According to r2SCAN+rVV10, SrGdBi (space group I4/mmm) has an atomic volume of 34.6 Å³ per atom. According to DFT-r2SCAN, Sc5O2 (space group C2/c) has an atomic volume of 16.7 Å³ per atom. At the DFT-r2SCAN level, BaZnIn (space group Pnma) shows an atomic volume of 29.0 Å³ per atom. According to DFT-r2SCAN, brownmillerite-type Sr2In2O5 has an atomic volume of 15.6 Å³ per atom. Experimentally, it has a volume of 15.46 Å³/atom (diffraction). At the HSE06+D3 level, In2BiP (space group I-42d) shows an atomic volume of 29.9 Å³ per atom. At the DFT-r2SCAN level, Ta3GaC (space group Pm-3m) shows an atomic volume of 15.5 Å³ per atom. According to DFT-HSE06, Rb2NaMoCl6 (space group Fm-3m) has an atomic volume of 27.9 Å³ per atom. According to HSEsol, Ag2BeSiTe4 (space group I-42m) has an atomic volume of 27.3 Å³ per atom. According to DFT-r2SCAN, Cu2GeTe2S (space group Cmc21) has an atomic volume of 23.8 Å³ per atom. At the r2SCAN+rVV10 level, CsMgSbTe3 (space group Cmc21) shows an atomic volume of 37.1 Å³ per atom. According to HSE06+D3, In2SnTe (space group I-42d) has an atomic volume of 34.6 Å³ per atom. According to DFT-r2SCAN, Ti5In4Al (space group P4/mmm) has an atomic volume of 18.5 Å³ per atom.